PBE run on ZrIr in Pm-3m finished: net magnetic moment μ = 0.00 μB per atom
MS2 run on orthorhombic lead chloride finished: unit-cell parameter a = 7.636 Å, unit cell dimension b = 4.526 Å, c-axis lattice parameter = 9.171 Å [measured: a = 7.605 Å (compiled crystal data, on the paper's own axes)]
vdW-DF-cx run on Eu2ZnGe2OS6 in P-421m finished: volume = 21.8 A^3/atom
r2SCAN run on CdCl2-type nickel iodide finished: volume = 31.1 A^3/atom
r²SCAN+D3 run on D022 VPt3 in I4/mmm finished: unit-cell parameter a = 3.843 Å, c-axis lattice parameter = 7.867 Å [measured: a = 3.861, c = 7.824 Å (diffraction)]
r²SCAN-L run on zinc blende boron phosphide in #216 finished: volume = 11.7 A^3/atom [measured: volume = 11.77 Å³/atom (diffraction)]
r²SCAN+D3, with HSE06's ε∞ run on perovskite RbMnF3 in Pm-3m finished: total (electronic + ionic) dielectric constant = 7.8 [measured: static permittivity = 9.02 (300 K, from infrared reflection analysis, infrared reflectivity)]
r2SCAN run on FeGe(OH)6 in P1 finished: enthalpy of formation = -1.26 eV per atom
rev-vdW-DF2 run on 1T-titanium ditelluride finished: volume = 26.5 A^3/atom [measured: volume = 26.76 Å³/atom (diffraction)]
BLYP run on Zr2Co in #140 finished: net magnetic moment μ = 0.00 μB per atom
r²SCAN+D3 run on Lu in P63/mmc finished: longitudinal acoustic velocity (v_L) = 3.13 km/s, shear sound velocity = 1.92 km/s, characteristic Debye temperature Θ = 206 K [measured: longitudinal speed of sound = 2.765 km/s (293 K), transverse speed of sound = 1.574 km/s (293 K), Debye temperature = 185 K (from elastic constants, at 0 K)]
PBEsol run on GdNi in Cmcm finished: unit-cell parameter a = 3.679 Å, unit cell dimension b = 10.128 Å, c-axis lattice parameter = 4.177 Å [measured: a = 3.778, b = 10.334, c = 4.238 Å (295 K, on the paper's own axes)]